DFT results

crystal & space group & system & method & remark & highest-frequency Γ mode without LO–TO splitting [1/cm] & measured \\
\hline
tetragonal Hf₂Ir₂BiSb & P4̄m2 & - & optB88-vdW & without LO-TO splitting & 183 & - \\
rhombohedral ScSb₃Se₂Te₄ & R3m & - & rVV10 & without LO-TO splitting & 220 & - \\
trigonal stannous selenide & P3m1 & +1.2% biaxial strain in the (0001) plane & rVV10 & doubtful: it relaxed to a cell whose proportions differ from the given one's by over 8%; without LO-TO splitting & 159 & - \\
L12 TiPt₃ & - & - & MEAM (force field) & without LO-TO splitting & 304 & - \\
Ba2ScAgO4 & P4/mmm & - & PBEsol & without LO-TO splitting & 616 & - \\
trigonal Mg₄SnSiO₈ & P3m1 & - & PET-OMAD-S+D3(BJ) (machine-learned potential) & without LO-TO splitting & 903 & - \\
monoclinic Hf₃TiO₈ & C2/m & - & HSE06 & without LO-TO splitting & 811 & - \\
monoclinic K₄InI₃Br₂ & C2/m & +2% uniaxial strain along [010] & r2SCAN & without LO-TO splitting & 125 & - \\
HfSnSe4 & C2/m & on the lattice of HfSnS4 & rVV10 & without LO-TO splitting & 234 & - \\
rhombohedral GaAlO₃ & R3c & - & PBEsol & without LO-TO splitting & 702 & - \\
orthorhombic cobalt monoboride & Cmcm & - & r2SCAN & without LO-TO splitting & 711 & - \\
Sn3Ge8Pb & P3m1 & -2.25% biaxial strain in the (11-20) plane & rev-vdW-DF2 & without LO-TO splitting & 247 & - \\
tetragonal ZnIn₂SnN₄ & I4̄ & - & r2SCAN & without LO-TO splitting & 623 & - \\
Heusler NbRu₂Al & - & - & r2SCAN & without LO-TO splitting & 307 & - \\
rhombohedral bismuth iron oxide & R3c & -1% uniaxial strain along [0001] & MACE-MPA-0 (machine-learned potential) & without LO-TO splitting & 549 & unstrained BiFeO3 (rhombohedral R3c): highest zone-centre phonon 525 cm⁻¹ (bulk sample, E mode, Raman spectroscopy) \\
rhombohedral AgAl₄Si & R3̄m & - & PET-OMat-S (machine-learned potential) & without LO-TO splitting & 324 & - \\
tetragonal RuPtAl₂ & P4/mmm & - & MACE-MPA-0 (machine-learned potential) & without LO-TO splitting & 302 & - \\
tetragonal RbSrH₂F & P4/mmm & on the lattice of RbCaH2F & PET-MAD-S 1.6 (machine-learned potential) & without LO-TO splitting & 1458 & - \\
monoclinic Ag₂HgSiSSe₃ & Cm & - & PBEsol & without LO-TO splitting & 475 & - \\
NiAuSn & I4/mmm & -1.5% uniaxial strain along [100] & SevenNet-0 (machine-learned potential) & without LO-TO splitting & 184 & - \\
monoclinic Y₃AgO₆ & P2/m & on the lattice of La3AgO6 & r2SCAN & without LO-TO splitting & 554 & - \\
orthorhombic RbKAlF₅ & Pmmm & +1.5% shear strain between [010] and [100] & PBEsol & without LO-TO splitting & 620 & - \\
palmierite-type strontium orthovanadate & - & -3.6% biaxial strain in the (0001) plane, other dimensions held & PBEsol & without LO-TO splitting & 917 & - \\
VS2 & R3m & -1.2% uniaxial strain along [1-100] & r2SCAN+D3(BJ) & without LO-TO splitting & 446 & unstrained VS2 (P-3m1): highest zone-centre phonon 390 cm⁻¹ (powder, 5 K, far-infrared absorption in a CsI pellet) \\